According to PBEsol, Hf3Co2V2Si5 (Pmm2) has an atomic volume of 16.0 Å^3/atom.
According to r2SCAN+D3(BJ), C6H12N4O8Sn (P-1) has an atomic volume of 10.4 Å^3/atom.
At the PET-OMat-S (machine-learned potential) level, Mo2Ge3 (C2/m) shows an atomic volume of 15.6 Å^3/atom.
At the SevenNet-l3i5 (machine-learned potential) level, PdCu4 (C2/m) shows an atomic volume of 12.6 Å^3/atom. Experimentally, PdCu4 (P42/m) has a volume of 12.44 Å³/atom (diffraction).
At the r²SCAN level, ordered InSn0.5Ge0.5S2 (P2/m) shows an atomic volume of 22.2 Å^3/atom.
According to PBEsol, VMoSiGe3 (Cm) has an atomic volume of 14.2 Å^3/atom.
According to r²SCAN, CsMg3ZnBiAs2 (Pmm2) has an atomic volume of 28.3 Å^3/atom.
According to r²SCAN, PuOF (P4/nmm) has an atomic volume of 15.0 Å^3/atom.